DFT results

We ran optB86b-vdW on KB3O5 (space group P21/c) and found that its lattice constant a is 9.249 Å, its lattice constant b is 6.661 Å, its lattice constant c is 21.075 Å and its cell angle β is 94.72 degrees.

When rock-salt EuO is calculated with r²SCAN, the lattice constant a is 5.039 Å. Measurements on it find a = 5.14 Å (NaCl type, 298 K).

We ran PBEsol on Sr5Nb4O15 (space group P-3c1) and found that its lattice constant a is 5.643 Å and its lattice constant c is 22.817 Å. Measurements on it find a = 5.655 Å (powder X-ray diffraction).

When B2 RhGa (space group Pm-3m) is calculated with MS2, the lattice constant a is 2.995 Å. Experiment gives RhGa (Pm-3m) a = 3.01 Å (CsCl type).

When euclase (BeAlSiO5H) is calculated with HSEsol, the lattice constant a is 4.602 Å, the lattice constant b is 14.243 Å, the lattice constant c is 4.751 Å and the cell angle β is 100.21 degrees. Measurements on it find c = 4.633 Å (euclase, monoclinic, single crystal, 300 K, P21/a setting, single-crystal XRD, on the paper's own axes).

When CrP4 (space group C2/c) is calculated with revPBE, the lattice constant a is 5.221 Å, the lattice constant b is 10.804 Å, the lattice constant c is 5.760 Å and the cell angle β is 110.51 degrees. Measurements on it find a = 5.191, b = 10.76, c = 5.771 Å (on the paper's own axes).

We ran revPBE on La4FeSb2Se10 (space group Pbcm) and found that its lattice constant a is 15.898 Å, its lattice constant b is 8.069 Å and its lattice constant c is 13.954 Å. In experiments on La4FeSb2Se10 (Pbcm), a = 15.596, b = 7.869, c = 13.96 Å (293 K, diffraction, on the paper's own axes).

When Cu2Sb-type Mn2Sb is calculated with PBE+D3, the lattice constant a is 3.864 Å and the lattice constant c is 6.315 Å. When it is measured, a = 4.09, c = 6.57 Å (C38 type).